Calculated properties

Compound  Space group  Case  Theory  Remark  Highest zone-center phonon [cm-1]  expt.
TeAsCl  P3m1  -  HSE06+D3  without LO-TO splitting  256  -
hexagonal Ga2SeTe  P-6m2  -  r²SCAN+D3(BJ)  without LO-TO splitting  299  -
orthorhombic HfNb5  Cmmm  -  r²SCAN  without LO-TO splitting  181  -
rhombohedral CdHg4S3Te2  R3m  -  GGA-PBEsol  without LO-TO splitting  271  -
K3LiO2  Ibam  -  SevenNet-l3i5 (machine-learned potential)  without LO-TO splitting  609  -
RhInO4  P21/c  -  HISS  without LO-TO splitting  800  -
tetragonal zircon BiO4V  I4_1/amd  -  PET-OMAD-S (machine-learned potential)  without LO-TO splitting  850  highest zone-centre phonon 858 cm⁻¹ (Raman)
trigonal Br6NaRbTe  P312  -  r²SCAN  without LO-TO splitting  198  -
Ba4AsSe2Br  P2/m  -  HSE06  without LO-TO splitting  141  -
SnGe5  Imm2  -  r²SCAN  without LO-TO splitting  284  -
wurtzite InP  -  +4.5% shear strain between [11-20] and [0001]  HSE06  without LO-TO splitting  336  unstrained InP (zincblende, F-43m): highest zone-centre phonon 308.2 cm⁻¹ (4.2 K, quoted from earlier work)
Cs2SnCl2I2  I4/mmm  +0.8% biaxial strain in the (100) plane  HISS+SOC  without LO-TO splitting  112  -